PBE run on orthorhombic YF3 [Pnma] finished: E_f = -4.12 eV per atom [measured: formation enthalpy = -1718 kJ/mol (298.15 K, calorimetry)]
r2SCANh run on Cr2GaC (chromium gallium carbide) [P6_3/mmc] finished: a-axis length = 2.971 Å, cell parameter along the c axis = 12.630 Å [measured: a = 2.884, c = 12.605 Å (powder XRD)]
PBE0 run on Zn2MoO4(TeO3) [P2_1] finished: calculated direct band gap = 5.63 eV
B3LYP run on chalcopyrite CdSiAs2 [I-42d] finished: calculated direct band gap = 1.27 eV [measured: band gap = 1.55 eV (chalcopyrite, 298 K, direct)]
vdW-DF-cx run on chalcopyrite silver gallium diselenide finished: calculated electronic band gap = 0.21 eV [measured: band gap = 1.8 eV (powder, optical band gap)]
BLYP run on α-lithium iodate (remark: of the electrons alone, at long wavelengths) finished: index of refraction = 1.84, birefringence Δn = 0.151 [measured: refractive index = 1.883 (hexagonal, at 633 nm), size of the birefringence = 0.1406 (α, single crystal, at 1060 nm)]
LAK run on paraelectric antimony sulphoiodide finished: a-axis length = 9.085 Å, lattice parameter b = 4.189 Å, cell parameter along the c axis = 10.596 Å [measured: a = 8.533, b = 4.104, c = 10.142 Å (powder, 300 K, synchrotron XRD, on the paper's own axes)]
revPBE, Reuss's bound, as under hydrostatic pressure run on β-sulfate of potash finished: bulk modulus K = 16 GPa
r2SCANh run on 3R-copper indium oxide (remark: the highest of several in any direction) finished: zone-centre longitudinal optic mode frequency = 731 cm^-1
r2SCAN+D3 run on CaTa4O11 [P6322] finished: E_f = -3.23 eV per atom
BEEF-vdW run on orthorhombic Ruddlesden–Popper La-4310 [Cmce] (remark: in its own antiferromagnetic order) finished: net magnetization = 0.00 Bohr magnetons per atom
SCAN run on alpha-manganese monoarsenide [P6_3/mmc] finished: μ_spin(Mn) = 3.69 Bohr magnetons, μ_spin(As) = 0.22 Bohr magnetons [measured: ordered moment = 3.3 μB (for Mn, 4 K, neutron diffraction), ordered moment = 0.23 μB (NiAs type, for As, magnitude only, polarized neutron diffraction)]
revPBE run on crocoite (lead(II) chromate) (remark: it relaxed far from the starting structure) finished: elastic modulus C33 = 37.0 GPa, elastic modulus C44 = 14.3 GPa, elastic modulus C66 = 14.7 GPa
r2SCAN run on rock-salt barium monotelluride [Fm-3m] finished: V/N = 44.4 Å^3/atom [measured: volume = 42.62 Å³/atom (diffraction)]
PBE+D3 run on zinc-blende ZnS finished: TO phonon frequency at Γ = 278 cm^-1 [measured: zone-centre TO phonon = 276 cm⁻¹ (zincblende, 298 K, Raman scattering)]
PBE run on X2 phase yttrium monosilicate finished: calculated direct band gap = 4.83 eV [measured: optical gap = 6.69 eV (8 K)]
HSE06 run on CsCl-type caesium auride [Pm-3m] finished: E_f = -0.27 eV per atom
BLYP run on CsTmZnTe3 [Cmcm] finished: V/N = 40.2 Å^3/atom [measured: volume = 34.86 Å³/atom (153 K, diffraction)]
mTASK run on Tl2CeP2S7 [P2_1/c], structure relaxed with r2SCAN+rVV10 finished: calculated direct band gap = 1.03 eV
r2SCAN run on WOCl4 [I4] (remark: the highest polar mode's) finished: TO phonon frequency at Γ = 832 cm^-1
r2SCAN+rVV10 run on ErCl3 [C2/m] finished: V/N = 29.0 Å^3/atom
HSE06 run on double perovskite Ba2MgWO6 [Fm-3m] finished: V/N = 13.3 Å^3/atom [measured: volume = 13.35 Å³/atom (diffraction)]
r2SCAN run on Rb4Ge(P2Se6)2 [Pca2_1] finished: cohesive energy per atom = 3.09 eV per atom
vdW-DF2 run on antifluorite potassium monoxide finished: a-axis length = 6.511 Å [measured: a = 6.449 Å (antifluorite)]